Calculated properties

Sr3HfTi2O9 (#123), biaxially strained by -0.5% in the (100) plane by r2SCAN => c lattice constant 11.83 Å, ρ_calc 6.005 g/cm3, average nearest-neighbor distance 2.121 Å, min. Hf–1NN distance 1.987 Å, maximum distance from Hf to its first-shell neighbors 2.070 Å, lattice strain perpendicular to the (100) planes 0.270 %
TaNbN2 (Imm2), -1% biaxial strain in the (100) plane by PBEsol => maximum distance from N to its first-shell neighbors 2.210 Å, lattice strain perpendicular to the (100) planes 0.627 %
HfRuSi (#216) by PBEsol => formation enthalpy -0.42 eV atom⁻¹
Ti2CSn MAX phase, (0001) in-plane biaxial strain of +1.6%, no out-of-plane cell relaxation by PET-MAD-S 1.6 (machine-learned potential) => strain energy Es 6.777 meV/atom, mean in-plane stress (negative in compression) 4.426 GPa
Sr4MgTi3O10 (I-4m2) by PBEsol => formation enthalpy -2.89 eV atom⁻¹
Mg6SnAs (#38) by PW91 => D(E) averaged from about 0.2 eV below to about 0.2 eV above EF 0.373 states/eV per atom
LaYAl2O6 (P4/mmm) by PBEsol => me* 0.49 mₑ
ordered InSbSe1.5Te1.5 (#44), -3% uniaxial strain parallel to [001] by r2SCAN => unit-cell parameter a 4.318 Å, lattice parameter b 5.998 Å, c lattice constant 21.77 Å, ρ_calc 6.439 g/cm3, average nearest-neighbor distance 2.913 Å, min. Te–1NN distance 2.998 Å
2H-CuScO2 (#194), biaxially strained by -2% in the (0001) plane by PBE (remark: doubtful) => directionally averaged hole effective mass (harmonic mean) 1.838 mₑ
Mo3Ru3P2 (Pm) by PBEsol => formation enthalpy -0.17 eV atom⁻¹
ordered Sn0.25Ge0.25Si0.5O2 (#5) by HSE06@PBE => computed direct gap Eg,dir 5.148 eV
CuCo4Ni3 (P-4m2) by PET-OMat-S (machine-learned potential) => stiffness matrix element C44 128.9 GPa, isotropic Poisson ratio (VRH) 0.292, longitudinal wave velocity of the polycrystalline aggregate 5.717 km/s, transverse elastic wave velocity in the polycrystal 3.096 km/s, θD from the mean sound velocity 463.6 K
T1-phase NaNbO3 (#63), biaxially strained by -3% in the (001) plane by PBEsol => unit-cell parameter a 7.489 Å, lattice parameter b 7.572 Å, c lattice constant 7.929 Å, ρ_calc 4.842 g/cm3, average nearest-neighbor distance 2.042 Å, min. Nb–1NN distance 1.948 Å; vs lab value: unstrained NaNbO3 (orthorhombic, Pbcm): density 4.55 g/cm³
cubic double perovskite Sr2ZnWO6, under 4 GPa by r2SCAN+rVV10 => atomic volume 12.2 Å³/atom; vs lab value: Sr2ZnWO6 (Fm-3m) at ambient pressure: volume 12.59 Å³/atom (diffraction)
TaNbO5 (#26) by PBE => directionally averaged hole effective mass (harmonic mean) 1.749 mₑ
K2Na3F5 (I4/mmm) by PBEsol (remark: doubtful) => directionally averaged hole effective mass (harmonic mean) 4.039 mₑ
MnNi (#38), uniaxial strain ∥ [010]: +3%, transverse dimensions constant by r2SCAN (remark: doubtful: the average over energy may be far from the value at the Fermi level itself, and can even change the other way) => D(E) averaged from about 0.4 eV below to about 0.4 eV above EF 0.796 states/eV per atom
Pb2CGe (P3m1) by PET-OMat-S (machine-learned potential) (remark: without LO-TO splitting) => highest Γ-point phonon frequency 403 1/cm
LaBiAl2O6 (P4/mmm) by SevenNet-0 (machine-learned potential) (remark: without LO-TO splitting) => highest Γ-point phonon frequency 680 1/cm
Sc5N4P (I4/m) by PET-MAD-S 1.6 (machine-learned potential) => atomic volume 12.7 Å³/atom
Sn3MgO4 (Amm2), +0.8% biaxial strain in the (001) plane by PBE+D3(BJ) => total (electronic + ionic) dielectric constant 15.6
InSi2VO8 (#119) by PBEsol => unit-cell parameter a 6.404 Å, c lattice constant 5.941 Å, ρ_calc 4.770 g/cm3, average nearest-neighbor distance 1.703 Å
Li2PdH2 (#139) by SevenNet-0 (machine-learned potential) => formation enthalpy -0.44 eV atom⁻¹
PVO4 (#65), biaxially strained by +1.2% in the (001) plane by PBEsol => atomic volume 8.7 Å³/atom; vs lab value: unstrained PVO4 (Cmcm): volume 10.65 Å³/atom (diffraction)
CaCd2P2 (#164) by PBEsol (remark: without LO-TO splitting) => highest Γ-point phonon frequency 254 1/cm
Ti3IrSi4 (#6), biaxially strained by +1.6% in the (001) plane by PET-OMat-S (machine-learned potential) => strain energy Es 5.118 meV/atom, mean in-plane stress (negative in compression) 3.516 GPa
Hg4S2SeTe (P3m1), P3m1 order with 10% unlike pairs by PET-OMat-S+D3(BJ) (machine-learned potential) => total energy minus that of the P3m1 configuration in which 20% of pairs are unlike -0.391 meV/atom
Al2NCl, isolated sheet by PBE => unit-cell parameter a 3.210 Å, lattice parameter b 9.440 Å, average nearest-neighbor distance 1.953 Å, separation of the outermost nuclei along the surface normal 5.787 Å, min. N–1NN distance 1.827 Å, maximum distance from N to its first-shell neighbors 1.837 Å
wurtzite InSb (P63mc), +0.5% biaxial strain in the (11-20) plane by revPBE+D3(BJ) => atomic volume 35.0 Å³/atom; vs lab value: unstrained InSb (F-43m): volume 34.12 Å³/atom (diffraction)
ordered W0.5Mo0.5PAs (#8) by vdW-DF-cx => formation enthalpy -0.26 eV atom⁻¹
ordered WSe1.5Te0.5, isolated sheet by PBE => average nearest-neighbor distance 2.580 Å, separation of the outermost nuclei along the surface normal 3.572 Å, unit-cell parameter a 3.380 Å, lattice parameter b 5.841 Å, average W-site bond length (6 nearest neighbors) 2.599 Å
KBiHf2O6 (#12) by PBE => formation enthalpy -2.52 eV atom⁻¹